Calculated properties

BaHfAsBi in R3m, on the lattice of BaHfSbBi; DFT (PBE); near-Fermi-level density of states (DOS, window half-width ≈ 0.2 eV) 0.265 states/eV per atom; Fermi velocity averaged over the Fermi surface 4.936 10⁵ m/s
delta′-LiAl3, [001]–[110] shear strain: +6.75%; DFT (PBE); theoretical Eg 0.00 eV
Co-Fe compound CoFe in Cmmm, under uniaxial strain of -1% in the [001] direction; DFT (PBE); magnetization M 2.13 μB per atom; vs experiment: unstrained CoFe (CuZn type, Pm-3m): saturation moment per atom 2.35 μB (0 K, ordered state)
WTaSe4 in P-6m2; DFT (LDA) (remark: doubtful: it includes the strain energy of another functional's geometry); formation energy from the elements -0.67 eV per atom
h-BN in P63/mmc, under uniaxial strain of +2% in the [0001] direction; rev-vdW-DF2 (remark: doubtful); directionally averaged hole effective mass (harmonic mean) 1.013 m_0
PbAlSiH in P3m1; optB88-vdW; lowest Γ-point phonon frequency excluding acoustic modes (imaginary reported as negative) -35.63 cm⁻¹
L12 PdCu3; CHGNet 0.3.0 (machine-learned potential); atomic volume 12.8 Å3/atom; vs experiment: volume 12.56 Å³/atom (diffraction)
Cu-Ni-Ag-Sn compound CuNi3Ag2Sn2 in Pmm2; DFT (PBE); atomic volume 15.3 Å3/atom
2H-PbI2, (0001) in-plane biaxial strain of -1.5%; PBE+D3(BJ); energy relative to the unstrained structure 1.590 meV atom⁻¹; ⟨σ∥⟩ (tension positive) -0.414 GPa
lead strontium titanium oxide PbSrTi2O6 in P4mm; DFT (PBE); atomic volume 12.6 Å3/atom
Au-Cd compound Au3Cd in Pm-3m, under 6 GPa; PET-OMAD-S (machine-learned potential); atomic volume 16.8 Å3/atom; vs experiment: Au3Cd (P4/mmm) at ambient pressure: volume 17.46 Å³/atom (diffraction)
Cu2GeTe3 in Imm2, (100) in-plane biaxial strain of +2%; DFT (PBE); theoretical Eg 0.00 eV
ZrO2 in Pca21, +2% biaxial strain in the (100) plane; DFT (PBEsol); directionally averaged hole effective mass (harmonic mean) 1.822 m_0; energy relative to the unstrained structure 11.13 meV atom⁻¹; ⟨σ∥⟩ (tension positive) 8.249 GPa
lanthanum manganese silicide LaMnSi2 in P4/mmm; DFT (PBEsol); formation energy from the elements -0.36 eV per atom
tin zinc oxide SnZn3O4 in Cm; DFT (PBEsol); electron effective mass 0.61 m_0
PbHg3SeTe3 in P4/mmm; MACE-MPA-0 (machine-learned potential); lowest Γ-point phonon frequency excluding acoustic modes (imaginary reported as negative) -42.36 cm⁻¹